Calculations on chalcopyrite FeAgSe2 (I-42d, no. 122) with PBE0 yield an atomic volume of 25 Å³/atom.
With B3LYP, we obtain for gray arsenic (remark: it relaxed far from the starting structure) an atomic volume of 49 Å³/atom. As measured, As (R-3m) has a volume of 21.33 Å³/atom (78 K, diffraction).
With optB88-vdW, we obtain for tetragonal Cs5P5Se12 (P-4, no. 81) an atomic volume of 33 Å³/atom. In experiments on it, the volume is 33.46 Å³/atom (292 K, diffraction).
With HSE06 hybrid DFT, we obtain for alpha-lithium oxide an atomic volume of 8 Å³/atom. Experiment gives it a volume of 8.19 Å³/atom (diffraction).
Calculations on perovskite samarium chromite with DFT (PBE) yield an atomic volume of 11 Å³/atom. In the lab, SmCrO3 (Pm-3m) shows a volume of 11.50 Å³/atom (diffraction).
With r2SCAN meta-GGA, we obtain for monoclinic BaKB5O9 (P2_1/c, no. 14) an atomic volume of 12 Å³/atom. When it is measured, the volume is 12.29 Å³/atom (296 K, diffraction).
With vdW-DF2, we obtain for tetragonal rubidium dihydrogen phosphate an atomic volume of 14 Å³/atom. In the lab, RbH2PO4 (Fdd2) shows a volume of 13.04 Å³/atom (diffraction).
With optB88-vdW, we obtain for orthorhombic Cs2Cd3Te4 (cesium cadmium telluride) (Ibam, no. 72) an atomic volume of 39 Å³/atom. Experiment gives it a volume of 37.08 Å³/atom (diffraction).